Computed values

| Crystal | Symmetry | System | Theory | Mean atomic volume [A^3/atom] | measured |
|---|---|---|---|---|---|
| α-CsPbI3 | Pm-3m | - | PBEsol | 49 | CsPbI3 (Pnma): volume 44.39 Å³/atom (293 K, diffraction) |
| Zn₃InAlO₆ | R3m | biaxially strained by +0.5% in the (0001) plane | r2SCAN | 12 | - |
| ordered AlAs₀.₅Sb₀.₅ | P4̄m2 | - | PBE | 27 | - |
| InBiS₂ | P3m1 | - | rev-vdW-DF2 | 37 | - |
| Pb₃Zr₂TiO₉ | Cm | +2.25% strain applied along the [001] axis | PBE | 14 | - |
| GaBNSb | P3m1 | - | WC | 15 | - |
| zinc-blende aluminum arsenide | - | - | RPBE | 24 | volume 22.67 Å³/atom (diffraction) |
| MnCo₃ | R3̄m | - | PET-OMat-S (machine-learned potential) | 11 | - |
| NaCuAs | P63/mmc | - | WC | 20 | - |
| MnFeCo4Ni2 | P3m1 | -2% biaxial strain in the (0001) plane | MEAM (force field) | 11 | - |
| NbP | P-6m2 | +1% biaxial strain in the (0001) plane | SCAN | 16 | - |
| Ta₂Nb₅VN₈ | P3m1 | at 12 GPa | PBE | 12 | - |
| Cu3Ti-type Cu₃Sn | - | -2% strain applied along the [001] axis | PET-OMAD-S (machine-learned potential) | 14 | unstrained Cu3Sn (Pmmn): volume 14.05 Å³/atom (diffraction) |
| MgZn₅O₆ | R3 | - | SevenNet-0 (machine-learned potential) | 12 | - |
| Ta | Im-3m | - | rSCAN | 18 | volume 18.01 Å³/atom (diffraction) |
| potassium hexachlorostannate (K₂SnCl₆) | Fm3̄m | +2.4% strain applied along the [110] axis | LDA | 25 | unstrained K2SnCl6 (Fm-3m): volume 27.45 Å³/atom (diffraction) |
| GaAl2SbAs2 | P3m1 | - | TPSS | 25 | - |
| Ba2SrTi3O9 | Pm | - | r2SCAN | 13 | - |
| Ga₂AlSb₃ | C2/m | biaxially strained by -1% in the (001) plane | PET-OMat-S (machine-learned potential) | 23 | - |
| VTi₃Si₂Ge₂ | Pm | biaxially strained by -2.4% in the (010) plane | SevenNet-0 (machine-learned potential) | 15 | - |
| Ga₃AlP₃As | Cm | - | PBE | 22 | - |
| Hf₄Al₂CN | P3̄m1 | biaxially strained by +1% in the (0001) plane | PBEsol | 16 | - |
| ScGaO₃ | Cm | - | r2SCAN | 11 | - |
| zinc-blende cadmium sulfide | - | biaxially strained by +0.75% in the (110) plane | PBEsol | 25 | unstrained CdS (F-43m): volume 24.81 Å³/atom (diffraction) |